In the lab, ZnTe (F-43m) shows a volume of 28.08 Å³/atom (diffraction). We ran PET-MAD-S 1.6 (machine-learned potential) on ZnTe [F-43m] and found that its mean atomic volume is 29 Å^3/atom. We ran PBE on B2 AlIr [Pm-3m] and found that its mean atomic volume is 14 Å^3/atom. When rhombohedral CuInS2 [R-3m] is calculated with PET-OMAD-S (machine-learned potential), the lowest zone-centre optic mode frequency (negative when imaginary) is 72.35 1/cm. When hcp Pb is calculated with PBEsol (remark: without LO-TO splitting), the highest-frequency Γ mode without LO–TO splitting is 66 1/cm. We ran PET-OMAD-S (machine-learned potential) on trigonal GaIn2N3 [P-3m1] and found that its bulk elastic modulus is 181 GPa. When trigonal GaGeHSr [P3m1] is calculated with HSE06@PBE, the calculated min. direct gap is 1.206 eV. We ran PBEsol on hexagonal MoN2Ti [P-6m2] and found that its bulk elastic modulus is 331 GPa. In the lab, GeN2Zn (phase not stated) shows an electron mobility of 17 cm²/(V s) (highest obtained, unintentionally n-type, defective film on sapphire). When rhombohedral GeN2Zn [R-3m] (biaxial ε_∥ = -1.2%, (0001) plane) is calculated with PBEsol on HSE06 bands + spin-orbit coupling, the directionally averaged electron mobility at 300 K is 238.0 cm²/(V s), the μ_n (∥ strain plane, avg., 300 K) is 249.7 cm²/(V s), the μ_e at 300 K (⊥ strained plane) is 214.7 cm²/(V s), the hole mobility μ_h at 300 K (averaged over directions) is 64.11 cm²/(V s), the in-plane averaged hole mobility μ_h (strained plane, T = 300 K) is 53.12 cm²/(V s) and the hole mobility perpendicular to the strained plane at 300 K is 86.07 cm²/(V s). We ran PBE on rock-salt ZrC [Fm-3m] and found that its density of electronic states g(E) within roughly 0.2 eV on either side of the Fermi level is 0.151 states/eV per atom, its mean Fermi velocity ⟨v_F⟩ is 5.602 10⁵ m/s, its direction-averaged Drude plasma frequency is 3.175 eV and its orientation-averaged ρλ product is 31.42 10⁻¹⁶ Ω m². Experiment gives O2Ti (I41/amd) a band gap of 3.2 eV (anatase). When anatase O2Ti [I41/amd] is calculated with PBE, the calculated band gap is 2.1 eV. Experimentally, PbSe (NaCl type, Fm-3m) at ambient pressure has a Grüneisen parameter of 1.65. We ran PBE on rock-salt PbSe [Fm-3m] (at 6 GPa) (remark: doubtful) and found that its Grüneisen coefficient at a temperature of 300 K is 1.601. We ran r2SCAN on antifluorite Li2Te [Fm-3m] and found that its electron effective mass m* is 0.35 mₑ. When L12 Ir3Ta is calculated with PBEsol, the bulk elastic modulus is 359 GPa. In the lab, F6K2Si (Fm-3m) at ambient pressure shows an optical gap of 9.6 eV (powder, 7.3 K, exciton peak in synchrotron VUV luminescence excitation spectrum). We ran HSE06@PBE on hieratite (F6K2Si) (pressure: 3 GPa) and found that its calculated min. direct gap is 10.40 eV. When half-Heusler GeHfPt [F-43m] (+1.6% [001] uniaxial strain) is calculated with PBE, the hole effective mass m_h* harmonically averaged over directions is 0.314 mₑ. When B2 AlCo [Pm-3m] (-2% [001] uniaxial strain) is calculated with r2SCAN, the ρ_0 × λ (∥ c) is 21.54 10⁻¹⁶ Ω m², the strain energy per atom is 4.487 meV per atom and the σ (uniaxial, tension positive) is -6.269 GPa. When trigonal CMoSiW [P3m1] is calculated with PBEsol, the electron-phonon resistivity at 300 K is 20 micro-ohm cm. Experimentally, unstrained SY (Fm-3m) has a Debye temperature of 358 K (single crystal, calorimetric, low-temperature specific heat). We ran r2SCAN on cubic SY [Fm-3m] (with the lattice vectors of YSe) and found that its elastic Debye temperature θ_D is 321.1 K. When B3 AlP (biaxial ε_∥ = -2%, (001) plane) is calculated with MACE-MPA-0 (machine-learned potential), the mean atomic volume is 20 Å^3/atom. We ran r2SCAN on tetragonal TiW2 [I4/mmm] and found that its elastic Debye temperature θ_D is 243.1 K. When tetragonal AsB2Bi [P-4m2] is calculated with PBE, the formation energy per atom is 0.5 eV per atom. When monoclinic Al5Co [P2/m] is calculated with PBEsol, the density of electronic states g(E) within roughly 0.2 eV on either side of the Fermi level is 0.358 states/eV per atom, the Voigt–Reuss–Hill shear modulus is 61.70 GPa, the Young's modulus (Voigt–Reuss–Hill average) is 156.3 GPa, the direction-averaged Drude plasma frequency is 5.186 eV, the orientation-averaged ρλ product is 13.43 10⁻¹⁶ Ω m² and the Poisson's ratio (Voigt–Reuss–Hill average) is 0.267. When beta′-AgCd (-2.4% [111] uniaxial strain) is calculated with LDA, the ρλ perpendicular to the c-axis is 8.779 10⁻¹⁶ Ω m², the ρ_0 × λ (∥ c) is 8.656 10⁻¹⁶ Ω m² and the σ (uniaxial, tension positive) is -5.568 GPa. We ran PBE+D3(BJ) on hexagonal La2O2S [P-3m1] (biaxial ε_∥ = +0.8%, (0001) plane) and found that its hole effective mass m_h* harmonically averaged over directions is 1.792 mₑ, its strain energy per atom is 1.406 meV per atom and its average in-plane stress (tensile positive) is 1.369 GPa.